Simulation summary

According to DFT-PBE, cubic ordered InAs$_{0.25}$P$_{0.75}$ (P$\bar{4}$3m) has a highest zone-center phonon frequency of the computed cell of 299.2 cm^-1 and a mixing energy relative to InAs and InP in the F$\bar{4}$3m structure of 6.280 meV/atom. According to AM05, a neutral Te vacancy in rock-salt barium telluride (supercell of 32 atoms) (remark: doubtful: the moment doesn't fit the electron count, so bands are partly filled on this k-mesh) has a net magnetic moment of the simulation cell (spin only) of 0.755 Bohr magnetons and a largest local magnetic moment (spin contribution) of 0.016 Bohr magnetons. According to DFT-PBE, ZrTiCoSi2 (I-4m2) has a V/N of 15.4 A^3/atom. According to DFT-PBE, trigonal Ir$_{3}$Co$_{8}$Ni$_{3}$ (P3m1) has a DOS within ~0.4 eV of E$_{F}$ of 1.205 states/eV per atom, a spin polarisation of the electronic states near the Fermi level of -37.68 % and a largest local magnetic moment (spin contribution) of 1.820 Bohr magnetons. According to DFT (LDA), a two-dimensional (2D) nanosheet of 3R-molybdenum diselenide (1 layer thick) has a computed direct gap E$_{g}$,dir of 1.556 eV. Experimentally, bulk MoSe2 (P63/mmc) has a smallest direct gap of 1.54 eV (spectroscopic ellipsometry). At the DFT-PBEsol level, a neutral Ba vacancy in cubic BaHg (Pm$\bar{3}$m) (supercell of 32 atoms) shows a DOS within ~0.4 eV of E$_{F}$ of 0.790 states/eV per atom. According to DFT-PBE, a L10 PdZn(101) slab (P4/mmm) (film thickness 17.7 Å) (remark: doubtful) has a DOS within ~0.2 eV of E$_{F}$ of 0.276 states/eV per atom. According to PBE+D3(BJ), a two-dimensional (2D) nanosheet of 1T-hafnium diselenide (2-layer slab) has a mean nearest-neighbor separation of 2.672 angstrom, a thickness between the outermost atoms of 9.285 angstrom and an avg. interlayer spacing of 6.108 angstrom. At the SevenNet-0+D3(BJ) (machine-learned potential) level, monoclinic yttrium niobate (YNbO$_{4}$) (P2/c) shows a K$_{0}$ of 145 GPa. According to DFT-r2SCAN, cubic ordered Sc$_{0.75}$In$_{0.25}$N (Pm$\bar{3}$m) has a VRH shear modulus G of 144.1 GPa, a polycrystalline Young's modulus (Hill) of 350.6 GPa, a mixing energy relative to InN and ScN in the Fm$\bar{3}$m structure of 45.46 meV/atom, a ν$_{VRH}$ of 0.216, a longitudinal wave velocity of the polycrystalline aggregate of 8.605 km/s and a S-wave velocity of the polycrystalline material of 5.178 km/s. According to PBE+D3(BJ), a two-dimensional (2D) nanosheet of trigonal TiSSe (P3m1) (1 layer thick) has a mean nearest-neighbor separation of 2.454 angstrom, a thickness between the outermost atoms of 2.996 angstrom and a unit-cell parameter a of 3.424 angstrom. According to DFT-r2SCAN, the (100) surface of Cs2S3 (Cmc21) (7.6 Å film) has an ionization potential of 4.28 eV. According to SevenNet-0 (machine-learned potential), pyrite-type tin dioxide has a V/N of 11.6 A^3/atom. In the lab, SnO2 (P42/mnm) shows a volume of 11.92 Å³/atom (diffraction). At the HSE06@PBE level, the (010) surface of InGaAl2P4 (Cm) (9.8 Å film) shows a CBM depth below vacuum of 4.23 eV. At the DFT-r2SCAN level, Ga4LuIn3O12 (R3) shows an electron band mass of 0.25 m_e. At the DFT (LDA) level, a Cl-on-C substitution (next to 3 Nb and 2 Ta) in hexagonal ordered Ta$_{0.5}$Nb$_{0.5}$C (P$\bar{6}$m2) (1 out of 16) shows a unit-cell parameter a of 3.707 angstrom, a cell length c of 4.420 angstrom, an avg. dopant–NN distance (5 neighbors) of 2.511 angstrom and a relative variation of the volume per atom of 3.362 %. According to DFT-PBEsol, the (11-20) surface of Mg3SSe2 (P3m1) (6.2 Å film) has a computed band gap E$_{g}$ of 2.71 eV. According to DFT-PBEsol, a Co-on-Ni substitution (site 3 of 4) in monoclinic ordered NiGe$_{0.25}$Si$_{0.75}$ (Pm) (1 out of 16) has a DOS within ~0.4 eV of E$_{F}$ of 0.288 states/eV per atom. According to DFT-PBE, a monoclinic PdNiSi$_{2}$(010) slab (P2$_{1}$/m) (film thickness 6.8 Å) has a work function of 4.61 eV. At the PET-OMat-S (machine-learned potential) level, the (010) surface of TiMo (Cmmm) (11.7 Å film) shows a γ$_{surf}$ of 1.95 J/m2. At the DFT (LDA) level, a hcp rhodium metal(11$\bar{2}$0) slab (P6$_{3}$/mmc) (film thickness 8.2 Å) shows a computed band gap E$_{g}$ of 0.00 eV. Measurements on bulk Rh (Fm-3m) find a band gap of 0 eV (a metal, no gap). According to PBE+D3(BJ), monoclinic FeCoO$_{4}$ (P2/m) has a unit-cell parameter a of 4.802 angstrom, a b of 2.810 angstrom, a cell length c of 4.862 angstrom, a mass density of 4.801 g/cm³, a mean nearest-neighbor separation of 1.875 angstrom and a lattice parameter β (conventional cell) of 109.5 deg. According to DFT-PBE, wurtzite aluminum arsenide (P6$_{3}$mc) has a computed direct gap E$_{g}$,dir of 1.767 eV. When AlAs (F-43m) is measured, the smallest direct gap is 2.9 eV (300 K). At the BLYP level, a rhombohedral AlGaMgO$_{4}$(11$\bar{2}$0) slab (R3m) (film thickness 7.9 Å) shows a CBM depth below vacuum of 3.12 eV. According to r2SCAN+D3(BJ), orthorhombic ZrWGe$_{2}$Si$_{2}$ (Amm2) (remark: doubtful: it includes the strain energy of another functional's geometry) has an E$_{f}$ of -0.19 eV/atom. According to revPBE, the (001) surface of C49 TiSi2 (Cmcm) (5.3 Å film) has a DOS within ~0.2 eV of E$_{F}$ of 0.510 states/eV per atom. At the HSE06@PBE level, a two-dimensional (2D) nanosheet of monoclinic Ge$_{5}$SiAsP$_{5}$ (Cm) (1 layer thick) (remark: doubtful) shows an ionization potential of 5.97 eV. At the HSE03 level, monoclinic WMo$_{3}$S$_{2}$Te$_{6}$ (Pm) shows a computed band gap E$_{g}$ of 0.95 eV. According to DFT-PBEsol, a (110)-oriented film of CoAgAl$_{2}$ (about 8 Å thick, orientation given in the ordered crystal's axes, with tin in place of the outermost aluminum) has a work function of 4.24 eV. At the DFT-PBEsol level, an orthorhombic TiGaSb(100) slab (Fdd2) (film thickness 5.3 Å) shows a DOS within ~0.2 eV of E$_{F}$ of 0.788 states/eV per atom. At the DFT-PBE level, a tetragonal GdRuPdSi$_{2}$(100) slab (I$\bar{4}$m2) (film thickness 6.1 Å) shows a magnetic moment per atom of 1.42 μ_B/atom. According to HSE06@PBE, monoclinic ordered Cd$_{0.75}$Zn$_{0.25}$Se (Cm) has a computed band gap E$_{g}$ of 1.56 eV.